Computed values

PbSnO3 [Fd-3m], at 4 GPa; HSE06; average volume per atom: 14 Å^3/atom; vs measured: PbSnO3 (Fd-3m) at ambient pressure: volume 15.39 Å³/atom (diffraction)
Zn6S2Te3Se [P1]; HSE06; calculated bandgap energy: 2.2 eV
GaO$_{3}$Sb [P4mm, no. 99]; MACE-MPA-0+D3(BJ) (machine-learned potential); enthalpy of formation: -1.7 eV atom⁻¹
CsNa2TaSe3O [Cm], at 3 GPa; PET-OMat-S (machine-learned potential); average volume per atom: 26 Å^3/atom
Ba$_{2}$ZnO$_{3}$ (barium zinc oxide) [Immm, no. 71], +1% [100] uniaxial strain; MGGAC (remark: doubtful); harmonic mean of the directional hole effective masses: 1.685 m_e
BaBiO3 [Pm-3m], at 6 GPa; MACE-MPA-0 (machine-learned potential); average volume per atom: 16 Å^3/atom; vs measured: BaBiO3 (C2/m) at ambient pressure: volume 16.35 Å³/atom (diffraction)
Cu$_{3}$MgS$_{2}$SeTe [Pm, no. 6]; LDA; D(E) averaged from about 0.2 eV below to about 0.2 eV above E$_{F}$: 0.729 states/eV per atom
Nb-Mn-Ru compound Nb$_{4}$MnRu [Pmma, no. 51]; r2SCAN-L; calculated bandgap energy: 0.0 eV
NO$_{2}$YZr [I2$_{1}$2$_{1}$2$_{1}$, no. 24]; SevenNet-0 (machine-learned potential); average volume per atom: 14 Å^3/atom
C10H2Cl2O2S2 [P21/c]; PET-OMat-S+D3(BJ) (machine-learned potential); lowest zone-centre optic mode frequency (negative when imaginary): 22.21 cm^-1
ordered Sn$_{0.25}$Si$_{0.75}$ [Pmmn, no. 59]; HSE06; calculated lowest direct bandgap: 1.006 eV
TiMoHfO$_{9}$ (titanium molybdenum hafnium oxide) [P4mm, no. 99], at the lattice parameters of TiMoIrO$_{9}$; HSE06 (remark: doubtful: it relaxed to a cell whose proportions differ from the given one's by over 8%); calculated bandgap energy: 0.0 eV
Bi$_{2}$GeTe$_{4}$ [R-3m, no. 166], ε = -3.6% along [11-20], all other strain components zero; LDA; calculated lowest direct bandgap: 0.460 eV; vs measured: unstrained Bi2GeTe4 (R-3m): band gap 0.2 eV (0 K)
Ta-W compound Ta$_{2}$W$_{5}$ [R-3m, no. 166]; OFR2; enthalpy of formation: -0.1 eV atom⁻¹
C$_{21}$H$_{12}$OSe$_{2}$ [P2/c, no. 13]; r2SCAN+rVV10 (remark: doubtful: the cells may differ in a second way, such as a distortion that only some of them made, so their differences needn't come from the stated change); calculated lowest direct bandgap: 1.043 eV
KSrAs (potassium strontium arsenide) [P4/nmm, no. 129]; PET-OMAD-S+D3(BJ) (machine-learned potential); average volume per atom: 35 Å^3/atom
GaAl3BP5 [R3m], +1% biaxial strain in the (10-10) plane, other dimensions held; HSE06; calculated lowest direct bandgap: 1.788 eV
AlErO$_{8}$P$_{2}$ [I-4m2, no. 119]; SevenNet-0 (machine-learned potential); average volume per atom: 11 Å^3/atom
GdPtSi (gadolinium platinum silicide) [I4$_{1}$md, no. 109]; r2SCAN; average volume per atom: 20 Å^3/atom
Ti-W-Ru-Al compound TiWRu$_{3}$Al$_{3}$ [Pmm2, no. 25]; r2SCAN; D(E) averaged from about 0.2 eV below to about 0.2 eV above E$_{F}$: 0.680 states/eV per atom
CaMgSb$_{2}$ (calcium magnesium antimonide) [I4/mmm, no. 139]; PET-OMAD-S (machine-learned potential); B$_{0}$: 37 GPa
Mg$_{2}$O$_{8}$STe [P-4m2, no. 115]; B1WC; calculated bandgap energy: 5.0 eV
Y-Zn-In compound Y$_{2}$ZnIn [Fm-3m, no. 225]; RPA@r2SCAN; enthalpy of formation: -0.5 eV atom⁻¹
Y$_{2}$Co$_{5}$As$_{2}$ (yttrium cobalt arsenide) [P4/mmm, no. 123]; PBEsol; enthalpy of formation: -0.4 eV atom⁻¹